compound & symmetry & experiment & theory & volume [Å³/atom] \\
\hline
Al7O9N & No. 12 & - & DFT (r2SCAN) & 10 \\
InGaS3 & No. 36 & - & r2SCAN+rVV10 & 22 \\
Pd7Bi8 & No. 164 & - & r2SCAN+rVV10 & 23 \\
Mg3V2O5 & No. 12 & - & r2SCAN+U & 10 \\
PdPt4 & No. 166 & - & DFT (r2SCAN) & 15 \\
ZnV7O17 & No. 2 & - & r2SCAN+U & 14 \\
tellurium(VI) oxide & No. 63 & TeO3 (R-3c): volume 11.35 Å³/atom (diffraction) & hybrid DFT (HSE06) & 13 \\
ThC & P63/mmc & ThC (Fm-3m): volume 24.46 Å³/atom (diffraction) & DFT (r2SCAN) & 19 \\
Tl2In2SiSe6 & I4/mcm & - & r2SCAN+rVV10 & 29 \\
Ni3Al2Si3 & No. 160 & - & DFT (r2SCAN) & 13 \\
K2Sc12Ge3P2S10 & No. 12 & - & DFT (r2SCAN) & 21 \\
Ir6In2PbB3 & No. 189 & - & DFT (r2SCAN) & 15 \\